Calculated properties

According to DFT (r2SCAN), KZn4(BO3)3 in P2/c, #13 has a computed band gap of 3.43 eV.

At the DFT (r2SCAN) level, LiBa4Ta3O12 in P63mc shows a lattice constant a of 5.798 Å and a lattice constant c of 19.141 Å. In the lab, LiBa4Ta3O12 (P63mc) shows a = 5.802, c = 19.085 Å (8H perovskite).

At the r2SCAN0 level, BaNd$_2$Ti$_3$O$_{10}$ in P2$_1$/m (remark: it relaxed far from the starting structure; of the electrons alone, at long wavelengths) shows a refractive index of 2.07 and a birefringence of 0.0449.

According to DFT (r2SCAN), B2 TiFe has a lattice constant a of 2.938 Å. As measured, it has a = 2.975 Å (CsCl type).

At the DFT-LDA level, rock-salt SmTe in Fm-3m (4f electrons in the valence) shows a formation energy of -1.69 eV/atom.

At the revPBE+D3 level, Cr$_{23}$C$_6$ in Fm$\bar{3}$m shows a lattice constant a of 10.422 Å. When it is measured, a = 10.66 Å (face-centred cubic).

According to r2SCANh, CdI2-type FeI$_2$ has a spin moment of Fe of 3.61 μB. In experiments on FeI2 (P-3m1), the ordered moment is 3.7 μB (for Fe).

According to LAK, YNiAl in P$\bar{6}$2m has a volume of 18.7 Å³/atom.

At the AM05 level, rock-salt YbS in Fm-3m shows a volume of 20.5 Å³/atom. In experiments on YbS (Fm-3m), the volume is 22.87 Å³/atom (diffraction).

At the HSE06+D3 level, sphene (CaTiSiO$_5$) in C2/c shows a computed least direct gap of 4.90 eV.

At the HSE06, corrected for spin-orbit coupling level, tetragonal CsPb$_2$Br$_5$ shows a computed band gap of 3.35 eV. Experiment gives CsPb2Br5 (I4/mcm) an optical gap of 3.4 eV (tetragonal layered, single crystal, UV-vis absorption).

According to vdW-DF3-opt2, Bi$_4$GeTe$_7$ in P$\bar{3}$m1 has a lattice constant a of 4.384 Å and a lattice constant c of 23.960 Å. As measured, it has a = 4.352, c = 23.925 Å (hexagonal).

According to B3LYP, La$_3$CuO$_2$S$_3$ in Pnma has a computed band gap of 2.41 eV.

At the hybrid DFT (HSE06) level, BaFeF$_4$ in Cmc2$_1$ (geometry optimized at the r²SCAN-D4 level) (remark: on the structure from r²SCAN+D4) shows an electronic permittivity of 2.38.

At the r2SCAN+rVV10 level, TbPO4 in I41/amd (remark: the highest of several in any direction) shows a LO phonon at Γ of 1188 cm⁻¹.

According to PBE+D3, β-Ag$_2$Te has a volume of 22.1 Å³/atom. As measured, Ag2Te (P21/c) has a volume of 22.56 Å³/atom (297 K, diffraction).